Calculated properties

[optB88-vdW] TaSi in Fm-3m: mean atomic volume = 17.1 Å³/atom
[PET-OMat-S+D3(BJ) (machine-learned potential)] MgHgCl2Br2 in Cm: mean atomic volume = 26.4 Å³/atom
[MACE-MPA-0 (machine-learned potential)] C2N3Nb4V in P-6m2, #187: G_Hill = 139.7 GPa, Hill Young's modulus E_H = 370.6 GPa, elastic constant C11 = 562.9 GPa, elastic constant C12 = 245.6 GPa, elastic constant C13 = 232.8 GPa, elastic constant C33 = 664.5 GPa
[DFT (PBEsol)] AsMnSbV in P3m1, #156: unit cell dimension a = 3.639 Å, lattice parameter c = 5.938 Å, mass density = 7.377 g/cm3, average nearest-neighbour interatomic distance = 2.519 Å, minimum first-shell coordination distance d_min of Sb = 2.622 Å, first-shell Sb bond distance (max.) = 2.693 Å
[DFT (PBEsol)] Ti2WAl5 intermetallic in Pmm2, #25, (001)-plane biaxial strain: +2%: density of states N(E) averaged over approximately E_F ± 0.2 eV = 0.560 states/eV per atom, elastic strain energy = 6.022 meV atom⁻¹, direction-averaged in-plane stress σ_ip (positive for tension) = 3.140 GPa
[GFN1-xTB (tight binding)] diamond cubic Si (remark: without LO-TO splitting): highest Γ-point phonon frequency = 439 1/cm [observed: highest zone-centre phonon = 520 cm⁻¹ (diamond cubic, single crystal, micro-Raman)]
[r²SCAN+SOC] zinc-blende CdTe in F-43m, #216, +1% [111] uniaxial strain: computed energy gap = 0.87 eV [observed: unstrained CdTe (F-43m): band gap = 1.44 eV]
[DFT (PBEsol)] CHf2In MAX phase in P6_3/mmc, #194: density of states N(E) averaged over approximately E_F ± 0.2 eV = 0.244 states/eV per atom
[DFT (LDA)] SnWO5 in I4mm, at 3 GPa: mean atomic volume = 18.0 Å³/atom
[PET-OMat-S (machine-learned potential)] La2Ni5Cu5 intermetallic in Amm2, #38: ΔE_f = -0.26 eV/atom
[GLLB-SC] ordered GaP0.4As0.6 in Imm2, #44, +2% [010] uniaxial strain: computed energy gap = 1.56 eV [observed: unstrained GaP0.4As0.6 (alloy, F-43m): band gap = 1.91 eV (300 K)]
[DFT (PBEsol)] chromium fluoride CrF3 in R-3c, #167, +3.6% (0001) biaxial strain, out-of-plane dimension fixed: magnetization M = 0.75 μB per atom